Formula & Symmetry & Case & Functional & Theoretical minimum direct band gap [eV] & expt. \\
\hline
NaNCS & #160 & - & HSE06@PBE & 5.387 & - \\
In₂AlAs₃ & #156 & - & GW (G0W0@PBE) & 0.810 & - \\
chalcopyrite AgGaSe2 & I-42d & - & DFT (LDA) & 0.158 & band gap = 1.7 eV (optical absorption edge) \\
fluorite-type strontium fluoride & - & +1.5% biaxial strain parallel to (110), zero out-of-plane strain & GW (G0W0@PBEsol) & 10.20 & - \\
B1 lithium chloride & - & (110) in-plane biaxial strain of -3% & GW (G0W0@PBE) & 9.014 & unstrained LiCl (NaCl structure, Fm-3m): band gap = 9.4 eV \\
half-Heusler hafnium nickel tin & - & 12 GPa & GW (G0W0@PBE) & 1.821 & - \\
1T-SnSSe & - & - & GW (G0W0@PBE) & 1.808 & - \\
antifluorite rubidium sulphide & #225 & 4 GPa & GW (G0W0@PBE) & 4.624 & - \\
B1 calcium sulphide & - & [001] axis strained uniaxially by -1% & r²SCAN+rVV10 & 3.569 & unstrained CaS (NaCl type, Fm-3m): smallest direct gap = 5.34 eV (single crystal, 2 K, direct gap at X point) \\
zinc-blende GaAs & F-43m & -4.5% biaxial strain in the (001) plane, other dimensions held & DFT-PBEsol & 0.996 & unstrained GaAs (cubic, F-43m): band gap = 1.35 eV \\
sodium azide & #166 & - & DFT-r2SCAN & 4.931 & - \\
wurtzite BeO & P63mc & - & HSE06@PBE & 9.522 & band gap = 10.6 eV \\
antiperovskite Sr₃NSb & #221 & - & GW (G0W0@PBE) & 0.511 & band gap = 1.15 eV (powder, diffuse reflectance) \\
ruthenium disulphide & #205 & with the lattice vectors of RuSe₂ & DFT-PBEsol & 0.682 & unstrained RuS2 (Pa-3): smallest direct gap = 1.85 eV \\
ordered AlP₀.₅Sb₀.₅ & #115 & [001] axis strained uniaxially by +1.5% & PBE+D3 & 0.634 & - \\
AlBPSb & #156 & - & PBE0 & 2.697 & - \\
2H-copper indium oxide & - & - & DFT-PBE & 0.638 & - \\
2H delafossite silver indium oxide & - & - & GW (G0W0@PBE) & 2.218 & AgInO2 (3-layer polytype, R-3m): smallest direct gap = 3.0 eV (powder, diffuse reflectance) \\
GaB₂As₂Sb & #119 & - & HSE06@PBE & 0.905 & - \\
K4ZnAs2 & R-3m & at 1.5 GPa & HSE06@PBE & 1.603 & - \\
hexagonal LaCl3 & P63/m & -4.5% biaxial strain in the (0001) plane & rSCAN & 4.673 & unstrained LaCl3 (P63/m): band gap = 7.0 eV \\
boron nitride & #216 & (001) in-plane biaxial strain of -2% & HSE06@PBE & 10.60 & BN (hexagonal (h-BN), P63/mmc): smallest direct gap = 6.4 eV (film, 300 K, photocurrent spectroscopy) \\
InGa₂N₃ & #156 & with the lattice vectors of InAl₂N₃ & DFT-HSE06 & 1.793 & - \\
cubic calcium fluoride & - & 5 GPa & PBE0@PBE & 10.92 & CaF2 (fluorite, Fm-3m) at ambient pressure: smallest direct gap = 11.7 eV (single crystal, Γ15-Γ1 interband transition, above exciton peak, reflection spectra) \\
ordered In₀.₅Al₀.₅N & #156 & (101̄0) in-plane biaxial strain of -2.4% & GW (G0W0@PBEsol) & 2.001 & In0.5Al0.5N (alloy, wurtzite, P63mc): optical gap = 2.56 eV (film, sputtered on sapphire, degenerate n-type 10^20-10^21 cm-3, Burstein-Moss shifted) \\
AlB₂N₃ & #119 & (100) in-plane biaxial strain of -0.5% & GLLB-SC & 5.718 & - \\
aluminum nitride & - & - & HSE06@PBE & 5.526 & band gap = 6.02 eV (298 K, direct) \\
MgCN2 & R-3m & +1.2% biaxial strain in the (0001) plane & HSE06@PBE & 5.757 & - \\
cadmium dolomite (Cd₀.₅Mg₀.₅CO₃) & - & - & PBE0@PBE & 7.257 & - \\
aluminum antimonide & - & - & PBEsol+SOC & 1.239 & smallest direct gap = 2.22 eV (zincblende) \\
Si₂As₂O & #36 & - & DFT-PBEsol & 1.204 & - \\
ordered Ge₀.₇₅Si₀.₂₅ & #115 & (001) in-plane biaxial strain of +1.5% & PBE0 & 1.611 & - \\